Simulation summary

Compound & Symmetry & System & Theory & Remark & Result & experiment \\
\hline
ZnGa$_{2}$S$_{4}$ (zinc gallium sulfide) & - & thin (101)-oriented layer, about 9 Å thick (on the ordered crystal's own axes), with Te for the outermost S & LDA & - & ionization energy 5.61 eV & - \\
manganese germanide (Mn$_{3}$Ge) & P6$_{3}$/mmc, No. 194 & Ga$_{Ge}$, 1 in 6 & PBE & - & lattice constant a 5.164 Å; lattice constant c 4.174 Å; mean distance from the doped site to its 12 nearest neighbours 2.593 Å; change in volume per atom 0.192 % & - \\
AlAu$_{3}$LaSi & P2/m, No. 10 & - & PET-OMAD-S (machine-learned potential) & - & volume 19.0 Å³/atom & - \\
Ta$_2$ScLaO$_8$ & C222 & - & AM05 & doubtful & hole mass (harmonic mean over directions) 2.105 m_e & - \\
MoS$_{3}$TeW & P3m1, No. 156 & Cl$_{S}$ (site 2 of 3), 1 in 12 & rev-vdW-DF2 & - & lattice constant a 3.273 Å; mean distance from the doped site to its 3 nearest neighbours 2.539 Å; change in volume per atom 0.769 % & - \\
SSeSn & C2/m, No. 12 & 2D slab, 2 layers & HSE06@PBE & - & ionization energy 6.63 eV & - \\
ordered CdS$_{0.5}$Se$_{0.5}$ & Pmn2$_{1}$, No. 31 & - & LDA & - & bulk modulus 60 GPa & - \\
Cs2NaCl3 & P-3m1 & neutral Na vacancy, 24-atom cell & PBEsol & - & net spin moment of the cell 0.996 μB; largest spin moment on one atom 0.057 μB & - \\
AsPTe$_{3}$ & - & neutral V$_{Te}$ (next to 3 P) in a sheet, 30-atom cell, from the pure elements & r2SCAN & doubtful: it includes the strain energy of another functional's geometry & defect formation energy 1.65 eV & - \\
platinum nickel germanide (PtNiGe$_{2}$) & P2$_{1}$/m, No. 11 & (010)-oriented surface, 7.2 Å film & PBEsol & - & mean distance to the nearest neighbour 2.366 Å; distance between the film's outermost nuclei 5.498 Å; shortest distance between two atoms 2.303 Å & - \\
C$_{2}$GeSi$_{4}$Sn & Pm, No. 6 & Sb$_{Ge}$, 1 in 4 & PBE & - & lattice constant a 5.142 Å; lattice constant b 3.701 Å; lattice constant c 7.289 Å; mean distance from the doped site to its 3 nearest neighbours 2.303 Å; change in volume per atom 1.892 % & - \\
ordered Mg$_{0.75}$Zn$_{0.25}$O & P-43m, No. 215 & - & PET-OMat-S (machine-learned potential) & - & volume 12.3 Å³/atom & - \\
alpha-Ti & P63/mmc & (0001) surface, 6.9 Å film & PBEsol & - & mean distance to the nearest neighbour 2.759 Å; distance between the film's outermost nuclei 4.385 Å; shortest distance between two atoms 2.759 Å & - \\
rock-salt barium monosulfide & Fm-3m, No. 225 & (110)-oriented surface, 4.4 Å film & WC & - & electron affinity 1.40 eV & BaS (cubic, Fm-3m): electron affinity 0.84 eV (800 K) \\
intermetallic BaCaLi$_{2}$Zn$_{2}$ & Amm2, No. 38 & - & SCAN & - & density of states within about 0.4 eV of the Fermi level 0.644 states/eV per atom & - \\
B20 cobalt monogermanide & P2$_{1}$3, No. 198 & As$_{Ge}$, 1 in 16 & r2SCAN & - & theoretical gap between filled and empty levels 0.000 eV & - \\
L11 CuNi & - & (11-20)-oriented surface, 3.8 Å film & PBE & - & work function 4.47 eV & - \\
Si5C & P3m1 & (11-20) surface, 5.4 Å film & PET-OMAD-S (machine-learned potential) & - & surface energy 0.99 J/m2 & - \\
BiSbSe2Te & R3m & sheet, 3 layers & SCAN & - & electron affinity 4.85 eV & - \\
Si4GeC3 & P-43m & neutral Ge interstitial, 32-atom cell, from the pure elements & PBEsol & - & defect formation energy 2.86 eV & - \\
intermetallic AlCu & C2/m, No. 12 & (001)-oriented surface, 21.6 Å film & LDA & - & density of states within about 0.2 eV of the Fermi level 0.305 states/eV per atom & - \\
hafnium carbide (Hf$_{8}$C$_{5}$) & R-3m, No. 166 & Ta$_{Hf}$ (3-fold site), 3.12% Ta & PBEsol & - & lattice constant a 6.496 Å; lattice constant c 15.85 Å; mean distance from the doped site to its 3 nearest neighbours 2.171 Å; change in volume per atom -0.441 % & - \\
reidite (zirconium(IV) silicate) & I4$_{1}$/a, No. 88 & - & SevenNet-0 (machine-learned potential) & - & energy of formation -3.05 eV/atom & ZrSiO4 (I41/amd): formation enthalpy -2024 kJ/mol (298 K, NIST-JANAF thermochemical tables) \\
intermetallic Co$_{3}$Ag & Pmmn, No. 59 & - & EAM (force field) & - & volume 12.8 Å³/atom & - \\
beryllium titanium boride (BeTiB) & P-6m2, No. 187 & neutral V$_{Ti}$, 24-atom cell & PW91 & - & density of states within about 0.4 eV of the Fermi level 0.488 states/eV per atom & - \\
2H-SSeW & P6$_{3}$mc, No. 186 & 2D slab, 2 layers & MS2 & doubtful & ionization energy 4.45 eV & - \\
L10 CoPt & P4/mmm, No. 123 & - & r2SCAN & - & net moment 1.25 μB/atom & net moment 1.2 μB/atom \\
indium gallium selenide (InGa$_{2}$Se$_{3}$) & Cm, No. 8 & 2D slab, 1 layer & LDA & doubtful & electron affinity 4.42 eV & - \\
G-phase Ge$_{7}$Mn$_{6}$Ni$_{16}$ & - & - & LDA & doubtful: the average over energy may be far from the value at the Fermi level itself, and can even change the other way & spin polarisation near the Fermi level -11.59 % & - \\
1H-AlCaSi & - & (11-20)-oriented surface, 10.5 Å film & PBE & - & surface energy 0.98 J/m2 & - \\
strontium lead telluride (SrPbTe$_{2}$) & R-3m, No. 166 & (11-20)-oriented surface, 7.1 Å film & PBEsol & - & electron affinity 3.51 eV & - \\
tin zinc selenide (SnZnSe$_{2}$) & R3m, No. 160 & - & PBE+D3(BJ) & - & volume 26.7 Å³/atom & - \\